DFT results

At the RPBE level, the B19 TiAu(110) surface (Pmma) (7.3 Å thin film) shows a WF of 3.85 eV.
Experiment gives C (graphene monolayer, P63/mmc) a work function of 4.4 eV (monolayer, UPS). According to rev-vdW-DF2, a free-standing 2D crystal of graphite (carbon) (P6_3/mmc) (thickness of 3 layers) (remark: doubtful) has a WF of 4.46 eV.
According to PBEsol, the InGaAlSb3(100) surface (Imm2) (6.6 Å thin film) (remark: doubtful) has a WF of 4.64 eV.
At the PBE level, the Au2In3Sn(11-20) surface (R3m) (4.6 Å thin film) shows a WF of 4.12 eV.